Simulation summary

ZrAg5 (space group Cmmm) by EAM (force field) => average volume per atom 18 Å3/atom
MgCd2HgO4 (space group Cmmm) by r2SCAN => average volume per atom 12 Å3/atom
In6GaAs7 (space group R3m) by r2SCAN50 => average volume per atom 27 Å3/atom
HfTiGe2C4 (space group P3m1) by r2SCAN+D3(BJ) => average volume per atom 13 Å3/atom
Ta3Pd2 (space group I4/mmm) by BEEF-vdW => average volume per atom 17 Å3/atom
SrCa3O4 (space group Pm-3m), +2% equibiaxial strain in (001) by PET-OMat-S (machine-learned potential) => average volume per atom 16 Å3/atom
Ga2Al2P3As (space group P3m1) by r2SCAN+SOC => average volume per atom 21 Å3/atom
SrYAgSeTe2 (space group Cmcm) by PBEsol => average volume per atom 28 Å3/atom
ScZr4Cu (space group P4/mmm) by PET-MAD-S 1.6 (machine-learned potential) => average volume per atom 22 Å3/atom
Na2HOCl (space group P21/m) by r2SCAN+D4 => average volume per atom 15 Å3/atom
TaGe (space group P213) by LAK => average volume per atom 17 Å3/atom
Ge3Si2 (space group Imm2) by PBEsol => average volume per atom 22 Å3/atom
Ca2SSe (space group R-3m), -0.75% equibiaxial strain in (0001) by PET-OMAD-S (machine-learned potential) => average volume per atom 24 Å3/atom
PtGaSi (space group P4/nmm) by optB86b-vdW => average volume per atom 17 Å3/atom
monoclinic As2Te3, uniaxial strain ε = -1.5% along [001] by LDA => average volume per atom 26 Å3/atom; vs lab value: unstrained As2Te3 (C2/m): volume 28.35 Å³/atom (300 K, diffraction)
V3Mo2 (space group Fmmm) by PET-OMat-S (machine-learned potential) => average volume per atom 14 Å3/atom
AlCo6P4 (space group P-6m2) by LDA => average volume per atom 11 Å3/atom
MgMoCl6 (space group R-3) by r2SCAN => average volume per atom 23 Å3/atom
K2NaP (space group F-43m) by PBEsol => average volume per atom 26 Å3/atom
Rb4OBrI (space group I4mm) by SevenNet-0 (machine-learned potential) => average volume per atom 40 Å3/atom
stannite-type Cu2CdSnTe4 by r2SCAN => average volume per atom 30 Å3/atom
MgCdPd3Si (space group R3m), uniaxial strain ε = -0.8% along [1-100] by PBEsol => average volume per atom 16 Å3/atom
W2CuAl (space group Pmmm) by r2SCAN+SOC => average volume per atom 15 Å3/atom
Lu3TlC (space group Pm-3m) by rev-vdW-DF2 => average volume per atom 21 Å3/atom
ZrGeSb (space group P4/nmm), uniaxial strain ε = +1% along [001] by SevenNet-l3i5 (machine-learned potential) => average volume per atom 22 Å3/atom
Zr2InC (space group R-3m) by PBEsol => average volume per atom 18 Å3/atom
SnSiO4 (space group I-4), at 5 GPa by r2SCAN => average volume per atom 14 Å3/atom
MoTiSiGe3 (space group C2) by r2SCAN+SOC => average volume per atom 15 Å3/atom
Mg2Hg3S4Se (space group R3m) by PBEsol => average volume per atom 25 Å3/atom
Zr2MoIn (space group P4/mmm) by LDA => average volume per atom 19 Å3/atom
Mg2RuH6 (space group Fm-3m) by PET-OMAD-S (machine-learned potential) => average volume per atom 8 Å3/atom
HfAuNiCu (space group Pmmm) by PBEsol => average volume per atom 15 Å3/atom